{"compound": "CoNi", "space_group": "#10", "method": "GGA-PBEsol", "density of states within about 0.2 eV of the Fermi level [states/eV per atom]": 1.133, "spin polarisation near the Fermi level [%]": -72.65, "largest spin moment on one atom [μB]": 1.642, "measured": "CoNi (alloy, Fm-3m): ordered moment 1.8 μB (for Co, neutron diffuse scattering)"}
{"compound": "SrAl₂PbO₆", "space_group": "#123", "system": "at 16 GPa", "method": "GGA-PBEsol", "density of states within about 0.2 eV of the Fermi level [states/eV per atom]": 0.422}
{"compound": "TaMoS₂Te₂", "space_group": "#156", "method": "rev-vdW-DF2", "density of states within about 0.2 eV of the Fermi level [states/eV per atom]": 0.591}
{"compound": "TaW₂Mo₂", "space_group": "#42", "system": "+1.5% shear strain between [001] and [100]", "method": "GGA-PBE", "density of states within about 0.2 eV of the Fermi level [states/eV per atom]": 0.463, "energy relative to the unstrained cell [meV/atom]": 1.249, "shear stress [GPa]": 1.622}
{"compound": "PtPdSn₂", "space_group": "#164", "method": "GGA-PBE", "density of states within about 0.2 eV of the Fermi level [states/eV per atom]": 0.437, "mean Fermi velocity [10⁵ m/s]": 8.513, "shear modulus (Hill average) [GPa]": 34.84, "Young's modulus (Hill average) [GPa]": 94.78, "elastic constant C11 [GPa]": 142.0, "elastic constant C12 [GPa]": 105.7}
{"compound": "NbTi₂Si₆", "space_group": "#21", "system": "-0.75% uniaxial strain along [010]", "method": "GGA-PBE", "density of states within about 0.2 eV of the Fermi level [states/eV per atom]": 0.308, "energy relative to the unstrained cell [meV/atom]": 0.924, "uniaxial stress, positive in tension [GPa]": -2.540}
{"compound": "SnHfS₄", "space_group": "#65", "method": "DFT-LDA", "density of states within about 0.2 eV of the Fermi level [states/eV per atom]": 0.103}
{"compound": "LiCu₂", "space_group": "#191", "method": "GGA-PBE", "density of states within about 0.2 eV of the Fermi level [states/eV per atom]": 0.298}
{"compound": "AuBiMo₂O₆", "space_group": "#25", "method": "GGA-PBEsol", "density of states within about 0.2 eV of the Fermi level [states/eV per atom]": 0.409}
{"compound": "Au₇Cu", "space_group": "#12", "method": "GGA-PBEsol", "remark": "doubtful: the k-mesh, or the interpolation on it, may be too coarse", "density of states within about 0.2 eV of the Fermi level [states/eV per atom]": 0.262}
{"compound": "Cr", "space_group": "#229", "method": "r2SCAN meta-GGA", "density of states within about 0.2 eV of the Fermi level [states/eV per atom]": 0.614, "mean Fermi velocity [10⁵ m/s]": 5.709, "shear modulus (Hill average) [GPa]": 132.8, "Young's modulus (Hill average) [GPa]": 344.9, "elastic constant C11 [GPa]": 555.6, "elastic constant C12 [GPa]": 149.6, "measured": "shear modulus 115.3 GPa (bcc), Young's modulus 279 GPa (293 K), C11 339.8 GPa (bcc, 298 K), C12 67.8 GPa (bcc, single crystal, 298 K)"}
{"compound": "Pb₃Si₅", "space_group": "#25", "system": "+1% biaxial strain in the (001) plane", "method": "r2SCAN meta-GGA", "density of states within about 0.2 eV of the Fermi level [states/eV per atom]": 0.199, "energy relative to the unstrained cell [meV/atom]": 1.296, "mean in-plane stress, positive in tension [GPa]": 0.817}
{"compound": "CuInAsCl", "system": "nanosheet", "method": "DFT-LDA", "remark": "doubtful", "density of states within about 0.2 eV of the Fermi level [states/eV per atom]": 0.511}
{"compound": "ordered W₀.₅Mo₀.₅N", "space_group": "#44", "system": "-2% uniaxial strain along [100]", "method": "GGA-PBE", "density of states within about 0.2 eV of the Fermi level [states/eV per atom]": 0.535, "mean Fermi velocity [10⁵ m/s]": 5.795, "energy relative to the unstrained cell [meV/atom]": 7.197, "uniaxial stress, positive in tension [GPa]": -11.03}
{"compound": "KSc3VP4", "space_group": "P-43m", "system": "+1.2% biaxial strain in the (001) plane", "method": "GGA-PBEsol", "density of states within about 0.2 eV of the Fermi level [states/eV per atom]": 1.092, "energy relative to the unstrained cell [meV/atom]": 1.228, "mean in-plane stress, positive in tension [GPa]": 0.669}
{"compound": "ordered Cu₃Al₀.₅Ga₀.₅", "space_group": "#25", "system": "on the lattice of Cu6AlSn", "method": "PBEsol+D3", "density of states within about 0.2 eV of the Fermi level [states/eV per atom]": 0.337}
{"compound": "ordered Zr₀.₅Ti₀.₅N", "space_group": "#166", "system": "at 20 GPa", "method": "r2SCAN meta-GGA", "density of states within about 0.2 eV of the Fermi level [states/eV per atom]": 0.352}
{"compound": "rock-salt YSb", "space_group": "Fm-3m", "system": "on the lattice of YBi", "method": "GGA-PBEsol", "density of states within about 0.2 eV of the Fermi level [states/eV per atom]": 0.144}
{"compound": "ScTaSb₂Cl₂", "space_group": "#10", "method": "revTPSS", "density of states within about 0.2 eV of the Fermi level [states/eV per atom]": 0.475}
{"compound": "NaYBi₆", "space_group": "#123", "system": "-3% biaxial strain in the (001) plane, other dimensions held", "method": "GGA-PBEsol", "density of states within about 0.2 eV of the Fermi level [states/eV per atom]": 0.460, "mean in-plane stress, positive in tension [GPa]": -3.907}
{"compound": "ZrSi", "space_group": "Cmmm", "system": "on the lattice of TiSi", "method": "GGA-PBE", "density of states within about 0.2 eV of the Fermi level [states/eV per atom]": 0.343}
{"compound": "delta-WN", "space_group": "#187", "method": "GGA-PBE", "density of states within about 0.2 eV of the Fermi level [states/eV per atom]": 0.517, "mean Fermi velocity [10⁵ m/s]": 6.998}
{"compound": "β-LiAl", "space_group": "#227", "method": "r2SCAN meta-GGA", "density of states within about 0.2 eV of the Fermi level [states/eV per atom]": 0.121}
{"compound": "L10 CoPt", "method": "GGA-PBEsol", "density of states within about 0.2 eV of the Fermi level [states/eV per atom]": 1.106, "mean Fermi velocity [10⁵ m/s]": 3.952, "spin polarisation near the Fermi level [%]": -61.51, "shear modulus (Hill average) [GPa]": 125.8, "Young's modulus (Hill average) [GPa]": 323.7, "elastic constant C11 [GPa]": 486.0, "measured": "CoPt (phase not stated): Young's modulus 196.13 GPa (tempered after quenching, partly ordered)"}